Relaxed structures from a DFT study of As on La's site in LaAlO3 (R-3c)

They can include metastable forms and reference structures, such as a clean host or a free molecule. Learned potentials proposed many of the starting structures, and made any amorphous part.

A periodic cell (Al40AsLa39O120, charge +1, atomic moments summing to 0.8 μB), relaxed in r2SCAN:
200
Lattice="-2.6844 -4.6495 13.1107 8.0532 7.7492 8.7405 -13.4219 1.5498 4.3702" pbc="T T T"
O -1.231 1.935 3.127
O -2.77 0.001 3.272
As -0.905 0.002 3.272
O 1.452 2.508 3.304
Al -8.036 1.555 4.372
Al -2.75 1.613 4.407
O -1.268 0.484 5.163
O -6.689 0.663 5.398
O -2.384 3.065 5.432
La 0.111 3.067 5.448
O -9.367 0.854 5.491
O -3.992 0.881 5.525
O -7.864 3.097 5.469
La -5.396 3.117 5.49
O 2.887 3.106 5.473
O 1.4 0.896 5.578
Al 0.069 -0.037 6.519
Al -10.741 0.028 6.571
Al -5.36 -0.003 6.564
Al -2.651 4.645 6.552
Al 2.706 4.648 6.554
O -1.341 -0.847 7.548
O -6.666 -0.908 7.59
O -5.517 1.542 7.649
O -10.735 1.553 7.641
O -0.231 1.561 7.553
O -3.944 3.715 7.59
O 1.413 3.738 7.616
O -9.309 3.776 7.632
La 5.371 6.197 7.574
O -9.325 -0.686 7.673
O -4.003 -0.677 7.707
La -8.07 1.542 7.657
La -2.693 1.548 7.721
O -6.628 4 7.671
O -1.276 4.03 7.686
O 4.108 4.029 7.705
Al -8.039 -1.552 8.737
Al -2.672 -1.545 8.749
Al -10.738 3.072 8.723
Al -5.349 3.098 8.74
Al 0.003 3.092 8.714
O -1.333 -2.415 9.757
La -10.734 0.049 9.766
O -7.853 0.002 9.829
La -5.36 -0.006 9.841
O -2.507 0.009 9.824
La 0.019 -0.008 9.834
O -9.382 2.226 9.803
O -4.053 2.195 9.803
O 1.304 2.175 9.766
O -1.378 2.445 9.845
La -8.045 4.627 9.825
O 0.194 4.635 9.834
La 2.658 4.623 9.804
O -5.156 4.665 9.814
La -2.66 4.658 9.833
O -1.367 6.839 9.793
O 4.043 6.858 9.775
O -4.023 -2.223 9.903
O -6.721 2.461 9.876
O 1.334 7.085 9.864
O -13.144 -0.105 9.979
O 6.785 7.271 10.123
Al -8.031 1.556 10.924
Al -2.668 1.551 10.936
Al 5.301 6.138 10.884
Al -5.355 6.207 10.942
Al 0.018 6.19 10.916
O -0.169 -1.557 12.029
La -13.393 -1.54 12.021
O -10.91 -1.543 12.01
La -8.078 -1.533 11.989
O -5.53 -1.547 12.014
La -2.653 -1.549 12.022
O -3.959 0.646 12.001
O 1.407 0.632 11.969
O -9.342 0.657 11.975
O -1.276 0.906 12.041
La -10.698 3.085 12.007
O -8.206 3.102 12.031
La -5.358 3.113 12.018
O -2.835 3.106 12.013
La 0.005 3.09 12.02
O 2.509 3.098 12.011
O -6.637 5.273 11.974
O -1.265 5.3 11.988
O 4.122 5.282 11.987
O -3.955 5.567 12.049
O 1.428 5.556 12.034
La 2.602 7.75 12.013
La -2.644 7.765 12.018
O -0.103 7.751 12.001
O -4.021 -3.792 12.112
O -12.047 0.932 12.132
O -6.647 0.906 12.052
O -5.595 7.745 12.11
Al -10.721 0.007 13.112
Al -5.355 0.013 13.11
Al 0.017 -0.001 13.112
Al 2.689 4.641 13.107
Al -8.011 4.66 13.116
Al -2.662 4.652 13.108
La -5.415 -3.018 14.096
O -2.397 -2.989 14.055
O -9.416 -0.909 14.149
O -3.959 8.413 14.077
La -10.724 -3.091 14.183
O -7.871 -3.113 14.219
O -4.082 -0.919 14.207
O -6.742 -0.658 14.228
La 2.695 1.539 14.203
O -10.51 1.555 14.213
La -8.038 1.55 14.187
O -5.189 1.55 14.216
La -2.668 1.554 14.205
O 0.213 1.569 14.176
O -6.755 3.73 14.171
O -1.378 3.741 14.173
O 3.985 3.742 14.173
O -4.067 4.009 14.226
O 1.305 4.019 14.237
O -7.75 6.242 14.225
La -5.253 6.238 14.211
O -2.499 6.191 14.203
La -0.008 6.208 14.219
O 2.877 6.205 14.189
O -12.082 -0.647 14.269
O -1.379 -0.569 14.257
O -9.418 4.046 14.255
La 5.328 6.122 14.303
Al -2.617 -1.584 15.264
Al -13.4 -1.549 15.296
Al -8.045 -1.539 15.291
Al -10.725 3.096 15.289
Al -5.36 3.133 15.288
Al 0.014 3.09 15.287
O -14.736 -2.47 16.261
O -1.292 2.145 16.331
O -5.581 4.734 16.35
O -9.329 -2.436 16.355
O -12.032 -2.217 16.437
O -6.625 -2.19 16.42
O -2.921 -0.076 16.425
La -10.741 -0.004 16.391
O -8.207 0.01 16.372
La 0.037 -0.009 16.382
La -5.374 0.077 16.376
O -6.647 2.226 16.375
O 1.408 2.443 16.412
O -9.33 2.463 16.431
O -3.975 2.468 16.421
La -8.05 4.582 16.399
O -0.153 4.618 16.405
La 2.67 4.639 16.392
La -2.656 4.658 16.391
O 5.208 4.652 16.385
O -3.922 6.805 16.362
O -6.599 7.369 16.531
Al -16.034 -3.055 17.51
Al -8.041 1.538 17.488
Al -2.676 1.533 17.484
Al 2.708 1.55 17.472
Al -5.3 6.24 17.509
O -6.737 0.607 18.529
O -1.377 0.628 18.536
O -12.108 0.655 18.546
O -4.057 5.23 18.517
O 1.333 5.309 18.522
La -13.411 -1.598 18.638
O -9.422 0.888 18.601
O -4.076 0.937 18.616
O 1.318 0.91 18.61
O -7.866 3.085 18.585
La -5.348 3.111 18.587
O -2.464 3.085 18.571
La 0.008 3.102 18.561
O 2.869 3.103 18.569
O -6.77 5.567 18.56
O -1.363 5.551 18.614
Al -10.723 0.003 19.669
Al -8.039 4.637 19.668
Al -2.669 4.649 19.657
Al 2.698 4.647 19.658
La -2.677 1.554 20.741
O -9.326 3.748 20.73
O -3.961 3.733 20.716
O 1.376 3.762 20.705
O -5.556 1.548 20.772
O -0.16 1.55 20.752
O -10.867 1.556 20.759
La -8.043 1.551 20.772
O -6.642 4.017 20.782
O -1.292 4.01 20.803
Al 0.008 3.099 21.836
Al -5.353 3.107 21.852
O -9.425 2.212 22.93
La -8.027 4.662 22.943
O -5.151 4.658 22.927
O -6.753 2.495 23.006

A periodic cell (Al40AsLa39O120), relaxed in r2SCAN:
200
Lattice="-2.6844 -4.6495 13.1107 8.0532 7.7492 8.7405 -13.4219 1.5498 4.3702" pbc="T T T"
As -0.74 0.081 3.082
O -1.232 1.929 3.133
O 1.456 2.479 3.254
O -2.612 -0.088 3.39
Al -8.052 1.548 4.373
Al -2.717 1.581 4.432
O -2.492 3.168 5.334
O 2.83 3.134 5.42
O -6.764 0.664 5.461
O -1.433 0.73 5.53
O -9.427 0.888 5.472
O -4.1 0.928 5.464
La 0.053 3.048 5.463
La -5.394 3.11 5.484
O 1.334 0.931 5.564
Al 0.003 -0.004 6.521
Al -10.767 0.023 6.569
Al -5.371 -0.007 6.553
Al 2.682 4.64 6.554
O -6.647 -0.95 7.607
O -1.295 -0.909 7.632
O -9.322 -0.705 7.624
O -3.963 -0.678 7.641
O -9.302 3.745 7.643
O -3.939 3.682 7.592
O 1.411 3.717 7.622
O -6.618 3.984 7.624
O -1.268 3.966 7.614
O 4.097 3.963 7.626
La 5.339 6.186 7.58
O -10.731 1.526 7.677
La -8.089 1.538 7.653
O -5.522 1.512 7.684
La -2.664 1.534 7.68
O -0.142 1.514 7.708
O 2.557 6.156 7.713
Al -10.767 3.073 8.722
Al -5.362 3.095 8.734
Al -0.002 3.097 8.736
Al -2.683 -1.548 8.752
O -1.401 -2.419 9.834
O -7.883 0.034 9.781
La -5.373 0.005 9.83
O -2.537 0.033 9.8
La 0.008 0.004 9.821
La -10.819 0.052 9.762
La -8.07 4.628 9.822
La 2.656 4.634 9.821
O -5.183 4.691 9.773
La -2.682 4.658 9.833
O 0.151 4.68 9.783
O -1.397 6.876 9.835
O -4.084 -2.182 9.875
O -13.31 -0.042 9.891
O -9.445 2.248 9.862
O -4.101 2.22 9.852
O 1.277 2.246 9.861
O -6.771 2.494 9.865
O -1.417 2.487 9.855
O 4.021 6.951 9.882
O 1.303 7.114 9.867
O 6.75 7.291 10.09
Al -8.056 1.549 10.923
Al -2.686 1.553 10.932
Al 2.688 1.555 10.929
Al 5.322 6.111 10.922
Al -5.377 6.203 10.941
Al -0.002 6.193 10.919
O -5.538 -1.573 12.049
La -13.409 -1.537 12.011
La -8.102 -1.537 11.979
La -2.669 -1.548 12.014
O -9.332 0.613 11.984
O -3.953 0.615 12.008
O 1.415 0.601 11.982
O -12.023 0.862 12.025
O -6.642 0.874 11.997
O -1.266 0.887 12.001
La -10.735 3.084 12.008
La -5.375 3.105 12.014
La -0.003 3.096 12.025
O -6.644 5.238 11.963
O -1.279 5.276 11.988
O 4.068 5.273 11.968
O -3.965 5.54 12.016
O 1.405 5.516 12.004
O -0.111 7.722 12.039
La 2.615 7.74 12.028
La -2.665 7.75 12.032
O -3.999 -3.797 12.058
O -10.891 -1.6 12.088
O -0.172 -1.587 12.073
O -8.205 3.055 12.088
O -2.844 3.078 12.054
O 2.523 3.063 12.079
O -5.61 7.72 12.128
Al -10.741 0.003 13.109
Al -5.374 0.013 13.105
Al 0 -0.004 13.113
Al -2.687 4.649 13.111
Al 2.68 4.649 13.117
Al -8.043 4.659 13.105
O -7.941 -3.056 14.137
La -5.46 -3.015 14.1
O -2.443 -3.002 14.065
O -10.572 1.602 14.148
O 0.184 1.59 14.145
O -7.864 6.299 14.091
O -4.014 8.41 14.114
La -10.74 -3.095 14.192
O -9.469 -0.855 14.232
O -4.117 -0.895 14.246
O -6.781 -0.632 14.223
O -1.423 -0.555 14.245
La 2.685 1.549 14.203
La -8.059 1.556 14.194
O -5.24 1.581 14.16
La -2.692 1.56 14.199
O -6.786 3.799 14.234
O -1.41 3.76 14.209
O 3.963 3.779 14.214
O -4.097 4.027 14.23
O 1.275 4.047 14.248
La -5.317 6.227 14.231
O -2.533 6.207 14.175
La -0.028 6.206 14.221
O 2.859 6.232 14.151
O -12.139 -0.603 14.254
O -9.449 4.074 14.258
La 5.406 6.163 14.265
Al -2.639 -1.574 15.27
Al -13.418 -1.549 15.297
Al -8.061 -1.549 15.293
Al -5.371 3.11 15.291
Al -0.003 3.089 15.293
O -14.716 -2.506 16.288
O -6.601 -2.294 16.326
O -1.288 2.115 16.337
O -9.314 -2.481 16.368
O -12.009 -2.23 16.379
La -10.749 -0.005 16.392
O -8.177 -0.048 16.441
La -5.394 0.048 16.381
La 0.017 -0.017 16.386
O -6.652 2.179 16.365
O -9.323 2.413 16.37
O -3.966 2.387 16.357
O 1.408 2.428 16.382
La -8.039 4.623 16.408
O -5.506 4.611 16.441
O -0.173 4.593 16.444
La 2.674 4.645 16.384
O 5.217 4.627 16.423
La -2.692 4.651 16.392
O -3.937 6.785 16.364
O -6.685 7.005 16.36
O -2.911 -0.116 16.478
Al -16.051 -3.067 17.487
Al -8.058 1.542 17.487
Al -2.696 1.527 17.482
Al 2.687 1.552 17.472
Al -5.367 6.235 17.474
Al -0.012 6.198 17.479
O -10.577 -1.531 18.542
O -7.914 3.119 18.538
O -2.521 3.136 18.502
O 2.842 3.126 18.538
La -13.427 -1.596 18.635
O -12.153 0.668 18.59
O -6.786 0.673 18.597
O -1.416 0.679 18.598
O -9.47 0.918 18.589
O 1.278 0.935 18.607
O -4.107 0.977 18.624
La -5.37 3.127 18.578
La -0.018 3.104 18.559
O -4.095 5.32 18.586
O 1.274 5.321 18.574
O -6.784 5.546 18.597
O -1.411 5.597 18.616
Al -10.739 0 19.667
Al -5.36 0.003 19.658
Al -8.056 4.64 19.672
Al 2.678 4.648 19.655
Al -2.691 4.653 19.656
La -2.692 1.546 20.743
O -9.332 3.728 20.732
O -3.968 3.697 20.708
O 1.387 3.727 20.717
O -1.29 3.946 20.732
O -10.876 1.531 20.793
O -5.546 1.504 20.832
La -8.055 1.553 20.766
O -6.652 3.968 20.759
Al -0.007 3.101 21.845
Al -5.369 3.103 21.858
La -8.048 4.66 22.941
O -5.184 4.687 22.887
O -9.463 2.228 22.959
O -6.784 2.516 23.015

A periodic cell (Al16AsLa15O48), relaxed in r2SCAN with forces of up to 0.20 eV/Å left:
80
Lattice="-5.3688 3.0997 8.7405 -5.3688 -3.0997 -8.7405 0 -6.1993 8.7405" pbc="T T T"
Al -5.35 -3.088 -8.704
As -6.123 -3.225 -5.353
O -6.611 -2.616 -3.584
O -3.922 -2.279 -3.155
O -5.087 -4.764 -3.124
Al -5.303 -3.137 -2.206
O -6.74 -3.911 -1.197
O -5.582 -1.505 -1.238
La -5.336 -6.209 -1.076
La -2.656 -1.555 -1.123
La -8.061 -1.533 -1.045
O -4.037 -3.703 -0.911
Al -8.05 -4.641 0
O -5.215 -7.697 1.021
O -6.686 -5.501 0.987
O -9.339 -0.88 0.975
O -4.019 -0.934 0.971
O -7.9 -3.122 1.116
La -5.399 -3.123 1.095
O -6.674 -0.748 1.117
O -1.337 -0.716 1.135
O -3.989 -5.349 1.158
O -2.425 -3.158 1.21
Al -2.722 -1.589 2.102
Al -5.351 -6.236 2.184
Al -8.073 -1.526 2.206
O -6.747 -6.989 3.203
O -5.493 -4.62 3.233
O -9.324 -2.452 3.247
O -8.008 0.022 3.241
O -2.648 0.075 3.16
La -2.696 -4.711 3.273
La -8.024 -4.628 3.269
O -3.964 -2.341 3.256
O -6.668 -2.237 3.34
La -5.451 0.013 3.259
O -3.991 -6.827 3.357
O -1.252 -1.941 3.468
Al -8.074 1.519 4.349
Al -8.076 -7.672 4.374
Al -10.664 -3.085 4.401
Al -5.354 -3.107 4.369
O -9.374 -4.096 5.343
La -5.311 -6.239 5.414
O -4.013 -3.986 5.375
La -8.043 -1.527 5.418
O -6.64 0.702 5.372
O -2.527 -6.219 5.492
O -6.693 -3.83 5.51
O -1.344 -3.782 5.479
O -5.226 -1.585 5.507
O -3.936 0.781 5.496
O -7.799 -6.297 5.558
La -2.753 -1.617 5.557
Al -2.684 -4.658 6.544
Al -8.037 -4.663 6.561
Al -5.359 0 6.557
O -9.396 -5.505 7.574
O -4.039 -5.491 7.584
O -8.229 -3.053 7.572
O -2.844 -3.085 7.62
O -6.732 -0.821 7.582
O -5.497 1.573 7.615
O -1.349 -5.324 7.709
La -5.417 -3.115 7.659
O -4.046 -0.685 7.741
O -6.723 -5.268 7.787
Al -5.37 -6.204 8.721
Al -8.037 -1.553 8.744
O -6.685 -2.483 9.702
La -2.656 -4.611 9.771
La -5.304 0.031 9.842
La -8.113 -4.689 9.88
O -5.159 -4.7 9.899
O -3.995 -2.271 9.904
Al -5.367 -3.088 10.92
O -5.586 -1.439 11.93
O -6.71 -3.895 11.965
O -4.05 -3.738 12.152
La -5.396 -3.102 14.222

A periodic cell (Al40AsLa39O120), relaxed in r2SCAN:
200
Lattice="-2.6844 -4.6495 13.1107 8.0532 7.7492 8.7405 -13.4219 1.5498 4.3702" pbc="T T T"
O -2.612 0.081 3.166
O -1.316 2.283 3.265
O 1.431 2.52 3.321
As -0.73 -0.082 3.446
Al -13.4 1.561 4.395
Al -8.047 1.557 4.365
Al -2.711 1.641 4.367
O -1.27 0.472 5.183
O -6.704 0.637 5.384
O -3.99 0.805 5.435
La 0.072 3.077 5.423
O -9.393 0.849 5.465
O -7.858 3.074 5.493
La -5.381 3.108 5.475
O 2.884 3.089 5.497
O 1.391 0.889 5.565
O -2.46 3.016 5.553
Al 0.071 -0.029 6.54
Al -10.749 0.028 6.567
Al -5.357 0 6.551
Al -2.658 4.644 6.553
Al 2.707 4.655 6.551
O -0.232 1.582 7.533
O -6.649 -0.865 7.632
O -1.321 -0.845 7.569
O -10.733 1.572 7.615
La -8.075 1.556 7.642
O -5.486 1.584 7.581
O -9.324 3.798 7.637
O -3.961 3.788 7.636
O 1.413 3.761 7.628
La 5.408 6.212 7.609
O -9.315 -0.657 7.672
O -3.98 -0.635 7.697
La -2.699 1.561 7.703
O -6.645 4.022 7.691
O 4.107 4.05 7.714
O -1.279 4.057 7.71
Al -8.039 -1.547 8.735
Al -2.671 -1.542 8.742
Al -10.746 3.077 8.722
Al -5.354 3.104 8.736
Al 0.006 3.095 8.715
O -1.351 -2.451 9.749
O -4.054 -2.213 9.848
La -10.727 0.046 9.763
La -5.359 0.001 9.835
O -2.495 -0.01 9.846
La 0.016 -0.006 9.834
O -9.388 2.208 9.786
O -4.047 2.179 9.77
O 1.302 2.152 9.751
O -6.72 2.414 9.842
O -1.375 2.43 9.836
La -8.048 4.635 9.819
La 2.678 4.63 9.81
La -2.668 4.657 9.833
O -1.38 6.811 9.779
O 3.973 6.82 9.812
O 6.651 7.038 9.785
O 1.3 7.091 9.832
O -7.868 -0.023 9.865
O -5.187 4.628 9.868
O 0.204 4.619 9.862
O -13.153 -0.092 9.958
Al -5.351 -3.098 10.913
Al -8.032 1.557 10.919
Al -2.67 1.553 10.928
Al -5.35 6.206 10.922
Al 0.016 6.196 10.912
Al 5.35 6.169 10.852
O -3.977 -3.737 12.043
La -2.659 -1.551 12.026
La -13.393 -1.544 12.016
O -10.903 -1.516 11.968
La -8.059 -1.536 12
O -5.531 -1.527 11.986
O -0.154 -1.515 11.968
O -9.341 0.69 11.994
O -3.971 0.676 11.987
O 1.403 0.681 11.996
La -10.701 3.097 12.001
O -8.19 3.138 11.976
La -5.359 3.115 12.023
O -2.838 3.13 11.979
La 0.009 3.096 12.015
O 2.539 3.144 11.953
O -6.633 5.337 12.024
O -1.255 5.311 12.003
O 4.145 5.376 12.049
O -3.948 5.586 12.049
O 1.437 5.592 12.039
O -5.51 7.784 11.964
La -2.665 7.771 12.016
O -0.12 7.771 11.972
La 2.633 7.761 11.997
O -12.041 0.947 12.133
O -6.655 0.925 12.069
O -1.283 0.93 12.062
Al -10.72 0.005 13.106
Al -5.352 0.015 13.104
Al 0.014 -0.007 13.11
Al -8.021 4.653 13.119
Al -2.666 4.655 13.105
Al 2.691 4.652 13.102
La -5.319 -3.058 14.133
O -2.525 -3.046 14.128
O -9.414 -0.935 14.125
O -4.06 -0.896 14.148
O -6.755 3.697 14.146
O -3.996 8.384 14.078
La -10.728 -3.092 14.185
O -7.849 -3.128 14.241
O -12.091 -0.685 14.232
O -6.732 -0.671 14.224
O -1.374 -0.652 14.218
La -8.039 1.543 14.195
O -5.177 1.536 14.241
La -2.663 1.539 14.204
O 0.189 1.531 14.223
La 2.694 1.538 14.205
O -1.382 3.725 14.158
O 3.984 3.721 14.155
O -9.428 3.979 14.213
O -4.071 4.002 14.209
O 1.296 3.978 14.188
O -2.499 6.179 14.221
La -0.003 6.214 14.207
O 2.842 6.161 14.249
La -5.292 6.253 14.198
O -10.532 1.514 14.255
O -7.828 6.146 14.308
La 5.304 6.124 14.293
Al -2.665 -1.577 15.295
Al -13.405 -1.548 15.298
Al -8.04 -1.545 15.284
Al -10.725 3.093 15.283
Al -5.36 3.131 15.285
Al 0.017 3.097 15.284
O -14.719 -2.415 16.332
O -8.22 0.029 16.338
O -2.847 0.043 16.34
O -5.589 4.751 16.316
O -9.346 -2.42 16.354
O -12.031 -2.186 16.442
La -10.745 -0.007 16.392
La -5.34 0.033 16.362
La 0.02 -0.006 16.381
O -6.649 2.24 16.377
O -1.272 2.22 16.372
O -9.337 2.484 16.446
O -3.975 2.511 16.442
O 1.418 2.473 16.413
La -8.059 4.603 16.391
La 2.67 4.643 16.397
La -2.651 4.661 16.377
O -0.127 4.663 16.352
O 5.203 4.672 16.35
O -3.915 6.811 16.374
O -6.676 -2.182 16.453
O -6.593 7.364 16.53
Al -8.037 1.537 17.477
Al 2.705 1.55 17.47
Al -2.666 1.552 17.476
Al -5.305 6.224 17.5
O -12.107 0.627 18.515
O -6.734 0.588 18.502
O -1.378 0.615 18.523
O -4.07 5.216 18.511
O 1.313 5.28 18.523
O -6.771 5.554 18.546
La -13.475 -1.598 18.638
O -9.42 0.868 18.586
O -4.066 0.872 18.57
O 1.308 0.896 18.583
O -7.859 3.064 18.608
La -5.347 3.093 18.573
O -2.484 3.061 18.615
La 0.012 3.095 18.568
O 2.871 3.084 18.585
O -1.378 5.528 18.574
Al -10.732 -0.001 19.661
Al -8.036 4.635 19.663
Al -2.667 4.654 19.654
O -10.88 1.581 20.715
O -5.529 1.588 20.7
La -2.672 1.553 20.746
O -0.16 1.574 20.727
O -9.317 3.761 20.742
O -3.947 3.767 20.75
O 1.413 3.76 20.739
La -8.043 1.548 20.763
O -6.63 4.046 20.783
O -1.269 4.044 20.8
Al -5.352 3.102 21.84
Al 0.017 3.106 21.843
O -9.436 2.176 22.902
O -6.753 2.434 22.93
O -5.181 4.625 22.968
La -8.025 4.656 22.95

A periodic cell (Al16AsLa15O48, charge -2), relaxed in r2SCAN:
80
Lattice="-5.3688 3.0997 8.7405 -5.3688 -3.0997 -8.7405 0 -6.1993 8.7405" pbc="T T T"
As -5.001 -2.576 -5.502
Al -5.373 -6.154 -4.389
Al -8.016 -1.588 -4.382
O -5.236 -4.656 -3.262
O -6.819 -2.328 -3.124
O -3.902 -2.145 -2.988
Al -5.364 -3.109 -2.203
La -5.386 -6.181 -1.156
O -6.708 -4.045 -1.155
La -8.053 -1.555 -1.098
O -4.04 -3.884 -1.037
La -2.662 -1.553 -1.035
O -5.516 -1.634 -0.948
Al -0.01 -0.004 0.006
O -5.294 -7.543 0.785
O -9.337 -0.896 0.913
O -7.88 -3.042 1.022
O -2.548 -3.05 1.002
O -6.775 -5.422 1.126
La -5.372 -3.088 1.083
O -4.041 -0.792 1.106
O -1.401 -0.663 1.084
O -4.04 -5.262 1.247
O -6.715 -0.597 1.238
Al -5.419 -6.163 2.124
Al -8.096 -1.553 2.181
Al -2.64 -1.532 2.2
O -6.648 -7.189 3.151
O -9.381 -2.531 3.163
O -4.048 -2.494 3.159
O -4.064 -7.032 3.292
La -8.08 -4.641 3.267
La -2.658 -4.603 3.275
O -1.391 -2.411 3.276
O -6.725 -2.269 3.319
La -5.34 -0.018 3.282
O -5.541 -4.744 3.39
O -8.283 -0.053 3.393
O -2.875 -0.091 3.384
Al -5.372 -3.107 4.386
Al -7.996 1.532 4.434
O -7.888 -6.115 5.318
O -2.53 -6.128 5.309
La -5.369 -6.294 5.443
O -9.397 -3.901 5.44
O -5.169 -1.492 5.373
La -2.608 -1.511 5.43
O -6.683 0.712 5.422
O -4.04 -3.92 5.45
O -1.363 -3.735 5.549
La -8.117 -1.537 5.458
O -4.052 0.949 5.53
O -6.724 -3.689 5.584
Al -8.045 -4.65 6.55
Al -2.697 -4.665 6.538
Al -5.359 -0.016 6.543
O -9.394 -5.597 7.498
O -4.026 -5.608 7.527
O -6.71 -0.958 7.536
O -6.709 -5.42 7.648
O -1.348 -5.45 7.588
La -5.368 -3.104 7.647
O -4.008 -0.744 7.646
O -5.527 1.465 7.699
O -8.216 -3.189 7.762
O -2.838 -3.19 7.756
Al -5.373 -6.193 8.745
Al -2.7 -1.549 8.746
Al -8.059 -1.573 8.754
O -5.197 -4.573 9.713
La -2.634 -4.697 9.834
O -6.742 -2.361 9.841
La -8.159 -4.71 9.856
O -4.074 -2.129 9.917
La -5.372 0.077 9.854
Al -5.375 -3.111 10.906
O -6.709 -4.073 11.905
O -3.975 -3.86 11.978
O -5.505 -1.653 12.128
La -5.352 -3.101 14.206

A periodic cell (Al16AsLa15O48, charge -2), relaxed in r2SCAN with forces of up to 0.16 eV/Å left:
80
Lattice="-5.3688 3.0997 8.7405 -5.3688 -3.0997 -8.7405 0 -6.1993 8.7405" pbc="T T T"
Al -5.369 -3.106 -8.698
As -4.769 -3.446 -5.278
Al -8.002 -1.585 -4.386
O -6.667 -2.348 -3.325
O -5.411 -4.843 -3.007
O -3.875 -2.227 -3.016
Al -5.39 -3.094 -2.183
La -8.04 -1.562 -1.156
O -6.836 -3.778 -1.11
O -5.492 -1.493 -1.114
La -5.391 -6.233 -1.049
La -2.672 -1.52 -1.048
O -4.14 -3.83 -0.921
O -9.227 -0.868 0.824
O -5.283 -7.723 1.043
O -6.62 -5.465 0.961
O -1.317 -0.902 1.038
O -3.943 -0.824 0.958
La -5.344 -3.12 1.089
O -3.914 -5.492 1.18
O -7.988 -3.193 1.218
O -2.614 -3.179 1.193
O -6.594 -0.836 1.21
Al -8.008 -1.586 2.109
Al -5.364 -6.254 2.206
Al -2.643 -1.535 2.205
O -6.842 -6.85 3.207
O -5.455 -4.584 3.189
O -4.145 -2.258 3.2
O -9.539 -2.2 3.168
O -2.836 0.049 3.199
O -8.223 0.055 3.17
La -8.031 -4.702 3.276
La -2.697 -4.656 3.278
La -5.326 -0.003 3.271
O -6.849 -2.274 3.444
O -4.087 -6.871 3.456
O -1.482 -2.357 3.451
Al -2.686 -7.691 4.409
Al -5.381 -3.1 4.382
Al -0.053 -3.13 4.406
O -9.282 -3.912 5.26
O -3.921 -3.926 5.3
O -6.617 0.71 5.262
La -8.188 -1.472 5.431
La -2.638 -1.523 5.446
O -7.977 -6.253 5.533
La -5.374 -6.266 5.451
O -2.547 -6.232 5.54
O -6.594 -3.974 5.544
O -1.237 -4.011 5.528
O -3.94 0.692 5.525
O -5.275 -1.622 5.558
Al -8.052 -4.639 6.544
Al -5.387 -0.016 6.546
Al -2.687 -4.653 6.552
O -9.504 -5.36 7.534
O -2.762 -3.028 7.54
O -5.452 1.614 7.523
O -4.145 -5.364 7.552
La -5.366 -3.107 7.633
O -8.151 -3.04 7.556
O -6.834 -0.689 7.568
O -6.831 -5.367 7.827
O -1.459 -5.375 7.805
O -4.152 -0.731 7.825
Al -8.054 -1.554 8.731
Al -5.375 -6.193 8.752
Al -2.695 -1.559 8.75
O -6.601 -2.377 9.658
La -8.111 -4.662 9.835
La -5.403 0.049 9.823
O -5.263 -4.716 9.915
La -2.615 -4.698 9.886
O -3.909 -2.433 9.901
Al -5.36 -3.112 10.907
O -6.815 -3.83 11.918
O -5.427 -1.48 11.904
O -4.127 -3.832 12.179
La -5.358 -3.111 14.218

A periodic cell (Al16AsLa15O48, charge -1, atomic moments summing to 0.7 μB), relaxed in r2SCAN with forces of up to 0.13 eV/Å left:
80
Lattice="-5.3688 3.0997 8.7405 -5.3688 -3.0997 -8.7405 0 -6.1993 8.7405" pbc="T T T"
Al -5.377 -3.094 -8.698
As -5.701 -2.732 -5.186
Al -5.379 -6.161 -4.384
O -6.615 -2.484 -3.517
O -5.173 -4.683 -3.232
O -3.931 -2.212 -3.097
Al -5.33 -3.127 -2.178
O -6.766 -3.969 -1.224
La -5.37 -6.21 -1.098
O -5.607 -1.559 -1.144
La -2.657 -1.556 -1.073
O -4.066 -3.783 -0.983
La -8.09 -1.544 -1.045
Al -2.696 -4.653 -0.007
Al -5.39 -0.007 -0.018
O -5.155 -7.687 1.007
O -6.74 -5.552 1.04
O -9.357 -0.872 0.965
O -4.052 -0.9 0.982
O -7.881 -3.096 1.075
La -5.383 -3.089 1.093
O -2.497 -3.096 1.061
O -1.415 -0.686 1.086
O -4.038 -5.272 1.179
O -6.706 -0.692 1.157
Al -5.327 -6.203 2.156
Al -8.103 -1.522 2.204
Al -2.682 -1.546 2.187
O -4.089 -2.477 3.146
O -6.635 -7.29 3.168
O -9.389 -2.483 3.185
O -3.953 -6.778 3.334
O -5.622 -4.723 3.314
La -8.096 -4.603 3.263
La -2.658 -4.641 3.254
O -8.082 -0.005 3.293
La -5.443 -0.023 3.261
O -3.001 -0.025 3.29
O -1.454 -2.355 3.367
O -6.743 -2.27 3.351
Al -5.388 -3.118 4.366
Al -8.061 1.538 4.358
Al -2.771 1.543 4.365
O -7.796 -6.223 5.415
O -9.374 -3.987 5.372
O -4.007 -3.973 5.362
La -2.686 -1.595 5.422
La -8.087 -1.515 5.413
O -5.167 -1.538 5.431
O -6.653 0.712 5.386
La -5.311 -6.194 5.46
O -2.494 -6.186 5.457
O -6.693 -3.75 5.577
O -1.319 -3.772 5.572
O -3.965 0.889 5.599
Al -8.047 -4.654 6.551
Al -2.684 -4.65 6.551
Al -5.367 -0.005 6.558
O -9.411 -5.558 7.521
O -4.045 -5.54 7.55
O -6.753 -0.896 7.523
O -6.734 -5.322 7.738
O -1.355 -5.321 7.722
O -8.263 -3.116 7.667
La -5.403 -3.082 7.657
O -2.893 -3.113 7.653
O -4.077 -0.692 7.746
O -5.543 1.535 7.667
Al -2.715 -1.556 8.736
La -2.693 -4.7 9.8
O -5.175 -4.65 9.82
O -6.718 -2.431 9.751
La -8.081 -4.686 9.878
O -4.043 -2.203 9.915
La -5.382 0.074 9.878
Al -5.366 -3.096 10.918
O -6.684 -3.971 11.939
O -5.539 -1.564 12.034
O -3.994 -3.749 12.082
La -5.4 -3.083 14.212
